Formula, Symmetry, Functional, Result, observed
BiAgCa₂S₄, "Fmm2, no. 42", r2SCAN shifted to the HSE06 gap + SOC, a-axis refractive index at 589 nm 3.35; refractive index for 589 nm light polarised parallel to the b-axis 3.15; RI at 589 nm (along c) 3.25, -
LuI₃ (lutetium iodide), "R3̄, no. 148", r2SCAN shifted to the HSE06 gap + SOC, ordinary refractive index at 589 nm 2.21; RI at 589 nm (along c) 2.17, -
Fe₃OF₅, "P1, no. 1", r2SCAN+U shifted to the HSE06 gap, n(589 nm) at 20° from the b axis 1.71; refractive index at 589 nm for light polarized at 22° to a 1.77; principal index of refraction at λ = 589 nm with vibration direction 12° from c 1.91, -
tetragonal potassium hexachlorostannate, -, r2SCAN+rVV10 shifted to the HSE06 gap, ordinary refractive index at 589 nm 1.77; RI at 589 nm (along c) 1.76, "K2SnCl6 (Fm-3m): refractive index = 1.653 (powder, at 589 nm, grain immersion in white light); K2SnCl6 (cubic, Fm-3m): refractive index = 1.657 (at 589 nm)"
weberite ScMgNa₂F₇, -, r2SCAN shifted to the HSE06 gap, a-axis refractive index at 589 nm 1.40; refractive index for 589 nm light polarised parallel to the b-axis 1.40; RI at 589 nm (along c) 1.39, -
HgWO3F2, P21/m, r2SCAN shifted to the HSE06 gap, principal index of refraction at λ = 589 nm with vibration direction 21° from c 1.88; refractive index for 589 nm light polarised parallel to the b-axis 2.00; refractive index at 589 nm for light polarized at 40° to a 2.02, -
CdBaO₂, "Pnma, no. 62", r2SCAN shifted to the HSE06 gap, a-axis refractive index at 589 nm 2.19; refractive index for 589 nm light polarised parallel to the b-axis 2.17; RI at 589 nm (along c) 2.18, -
MgCuP₂O₇, "C2, no. 5", r2SCAN shifted to the HSE06 gap, refractive index at 589 nm for light polarized at 31° to a 1.63; refractive index for 589 nm light polarised parallel to the b-axis 1.73; principal index of refraction at λ = 589 nm with vibration direction 47° from c 1.74, -
PbBaCl₄, "P4/mmm, no. 123", r2SCAN shifted to the HSE06 gap + SOC, ordinary refractive index at 589 nm 1.97; RI at 589 nm (along c) 1.96, -
SnSrBaO₄, "Cmcm, no. 63", r2SCAN shifted to the HSE06 gap, a-axis refractive index at 589 nm 1.92; refractive index for 589 nm light polarised parallel to the b-axis 1.96; RI at 589 nm (along c) 1.92, -
C₂₀H₄₀CoN₄O₁₂, "P1̄, no. 2", r2SCAN+rVV10 shifted to the HSE06 gap, n(589 nm) at 17° from the b axis 1.55; refractive index at 589 nm for light polarized at 23° to a 1.58; principal index of refraction at λ = 589 nm with vibration direction 31° from c 1.71, -
S (sulfur), "C222₁, no. 20", r2SCAN+rVV10 shifted to the HSE06 gap, a-axis refractive index at 589 nm 2.43; refractive index for 589 nm light polarised parallel to the b-axis 2.29; RI at 589 nm (along c) 2.98, "S (Fddd): refractive index = 2.038 (native sulphur); S (α, orthorhombic, Fddd): refractive index = 2.0377 (at 589 nm, orthorhombic)"